DFT results

compound; symmetry; system; method; result; experiment
2H-tin disulfide; P-3m1; -1.5% biaxial strain in the (0001) plane; PET-MAD-S 1.6+D3(BJ) (machine-learned potential); "directionally averaged lattice thermal conductivity κL at 300 K 11.55 W m-1 K-1; lattice thermal conductivity κ⊥ (normal to c) at 300 K 16.49 W m-1 K-1; κL along the c axis at 300 K 1.674 W m-1 K-1; average lattice thermal conductivity of the isotopically pure crystal at 300 K 11.87 W m-1 K-1"; SnS2 (P-3m1): thermal conductivity 3.45 W/(m K) (nanostructure, 16 nm, in the basal plane, 295 K, microfabricated thermoelectric measurement platform)
GeSi3; P3m1; at 2 GPa; PET-MAD-S 1.6 (machine-learned potential); "directionally averaged lattice thermal conductivity κL at 300 K 87.83 W m-1 K-1; lattice thermal conductivity κ⊥ (normal to c) at 300 K 97.44 W m-1 K-1; κL along the c axis at 300 K 68.60 W m-1 K-1; average lattice thermal conductivity of the isotopically pure crystal at 300 K 99.67 W m-1 K-1"; Si0.75Ge0.25 (alloy, amorphous): thermal conductivity 0.76 W/(m K) (298 K, sputtered film, out-of-plane), thermal conductivity 0.76 W/(m K) (298 K, cross-plane, sputtered film)
HgZnSTe; I2_12_12_1; +1.5% uniaxial strain along [001]; PET-MAD-S 1.6+D3(BJ) (machine-learned potential); "directionally averaged lattice thermal conductivity κL at 300 K 1.331 W m-1 K-1; average lattice thermal conductivity of the isotopically pure crystal at 300 K 1.342 W m-1 K-1"; -
GaAl5N6; P3m1; -3% uniaxial strain along [0001]; PET-OMat-S (machine-learned potential); "directionally averaged lattice thermal conductivity κL at 300 K 121.8 W m-1 K-1; lattice thermal conductivity κ⊥ (normal to c) at 300 K 150.3 W m-1 K-1; κL along the c axis at 300 K 64.80 W m-1 K-1; average lattice thermal conductivity of the isotopically pure crystal at 300 K 125.9 W m-1 K-1"; -